Computed values

1. PbO/SnSe heterobilayer: r2SCAN+rVV10 binding energy per unit area 16.3 meV/Å², interfacial distance 3.48 Å, dipole-induced potential step at the interface -0.264 eV
2. cuprite Cu2O(110)/cubic CdSe(110): r2SCAN+rVV10 with HSE06 band edges barrier height for holes going from Cu2O to CdSe 0.394 eV, barrier height for electrons going from CdSe to Cu2O 0.956 eV
3. FeGa3 (space group P4_2/mnm, no. 136): DFT-r2SCAN formation energy per atom -0.10 eV/atom [measured: formation enthalpy = -99.2 kJ/mol (powder, 298 K, direct synthesis calorimetry)]
4. I-42m Cu2WS4(001) on Fd-3m Ge(110), fit 3: r2SCAN+rVV10 with HSE06 band edges barrier height for holes going from Cu2WS4 to Ge -1.25 eV, barrier height for electrons going from Ge to Cu2WS4 0.379 eV